Simulation summary

lone Si in HfO2 at Δμ(O) = −1.8 eV; VASP (HSE06 single points, Freysoldt); lattice relaxation energy for the first electron: 2.01 eV; optical ionization energy of the first trapped electron: 2.79 eV; effective Hubbard U of the defect: 0.272 eV; E$_{b}$: 0.000 eV
TbThAl4 (P6/mmm), interstitial H; r²SCAN (remark: 4f moments left out); binding energy for single-H insertion: 0.16 eV; partial atomic volume of a single added H atom: -1.3 Å3; M$_{tot}$(host cell + one H atom) − M$_{tot}$(host cell): 0.00 μ_B
PbMgI$_{4}$ (C2/m); HSE06+D3; calculated bandgap: 3.13 eV
YTa$_{5}$Ru$_{4}$ (P4/mmm), (001) face; r²SCAN; surface energy per unit area: 1.48 J m⁻²
Ni$_{31}$Ge$_{6}$Si$_{6}$ (P321); GGA-PBEsol; volume: 10.9 Å^3/atom
Li$_{2}$TiCl$_{6}$ (C2/m), (111) face; r²SCAN+rVV10; surface energy per unit area: 0.21 J m⁻²
Y2CuO2I3 (P21/m), no spin; r²SCAN+rVV10; volume: 24.8 Å^3/atom
LaAu$_{2}$ (Imma), (011) face; r²SCAN+rVV10; surface energy per unit area: 1.05 J m⁻²
silicon containing 10^20.4 gallium atoms per cm³ and grown at 1200 °C; VASP (PBEsol with hybrid band edges); log₁₀ of the free-hole density n$_{h}$ in cm⁻³: 20.40; base-10 logarithm of the equilibrium solubility in cm⁻³: 20.04; dopant chemical potential relative to saturation: 0.219 eV
WN$_{2}$ (P$\bar{6}$m2); r²SCAN+rVV10; ρ$_{calc}$: 12.39 g/cm3; ΔE vs. competing phases: 83 meV/atom; cohesion energy: 6.44 eV per atom; vs measured: WN2 (hexagonal): density = 7700 kg/m³
PtNbS$_{2}$ (P$\bar{6}$m2), (10$\bar{1}$2) face; GGA-PBE; surface energy per unit area: 0.92 J m⁻²
CuZn$_{3}$Te$_{4}$ (P$\bar{4}$3m); GGA-PBE; magnetic moment per atom: 0.00 μB/atom
Tl$_{3}$SbTeSe$_{2}$ (P2$_{1}$2$_{1}$2$_{1}$); HSE06+D3; ΔE$_{f}$: -0.32 eV per atom
B in Si(001) under As at Δμ = −0.03 eV; our DFT code (r²SCAN); excess surface free energy per unit area: 0.436 J m⁻²; chemical potential Δμ at clearing: -0.972 eV; mean surface stress ⟨f⟩: 1.92 N/m; chemical-potential margin to the nearest phase boundary: 0.94 eV; segregation energy E$_{seg}$: 0.464 eV
Tb6Ni2Sn (Immm); r²SCAN; ρ$_{calc}$: 8.59 g/cm3; density of states at the Fermi level: 0.85 per eV per atom
TlBiMoO6 (Fmm2); r²SCAN+U; ρ$_{calc}$: 7.53 g/cm3
Ga$_{2}$TeS$_{2}$ (I4$_{1}$md); r²SCAN+rVV10; magnetic moment per atom: 0.00 μB/atom
PdSiI$_{4}$ (I$\bar{4}$); HSE06; calculated smallest direct gap: 1.76 eV
CoBe$_{3}$Al$_{2}$ (R3m); r²SCAN; volume: 10.3 Å^3/atom
1.5 µm Al$_{4}$AsSb$_{3}$ film with a doping density of 1 × 10^15 cm^-3; GGA-PBEsol; formation energy relative to the binaries: 23.0 meV/atom
ErIr₃B₂ (P6/mmm); r²SCAN (remark: 4f levels left out); calculated bandgap: 0.00 eV
Li2WS4 (I-42m); HSE06; calculated bandgap: 2.60 eV
TmCuS$_{2}$ (P3m1); r²SCAN; crystal elongation from the Wulff construction: 1
Na$_{2}$HfPtSb$_{2}$ (P$\bar{4}$m2); r²SCAN+rVV10; volume: 24.0 Å^3/atom
ZnBeO$_{2}$ (Pmc2$_{1}$); r²SCAN+rVV10; ρ$_{calc}$: 4.91 g/cm3; cohesion energy: 5.10 eV per atom
Ca2AgGa (Amm2), (001) surface; RPBE; N adsorption energy (RPBE): -0.72 eV
La$_{3}$In (Fm$\bar{3}$m); GGA-PBE; volume: 32.9 Å^3/atom; vs measured: La3In (Pm-3m): volume = 32.88 Å³/atom (diffraction)
vacancy-ordered double perovskite Cs2SnCl6 (Fm-3m); r²SCAN+rVV10, averaged at 300 K; direction-averaged hole mass: 2.47 m_0
AcMg2Pd2 (I4/mmm), (103) surface; RPBE; RPBE E$_{ad}$(CO): -0.74 eV
sulvanite-type Cu3TaSe4 (P-43m); r²SCAN; ρ$_{calc}$: 6.27 g/cm3; ΔE vs. competing phases: -90 meV/atom; cohesion energy: 4.32 eV per atom
MoSe2: monolayer MoSe2 with 1 F, 2 Mo, 1 O and 2 H added, structure 95dfd4; our DFT code (PBEsol); energy relative to the starting structure: -1.54 eV
Ba$_{2}$Ir$_{2}$BBr$_{2}$ (I4/mmm); r²SCAN+rVV10 (remark: the magnetic order is undecided); magnetic moment per atom: 0.04 μB/atom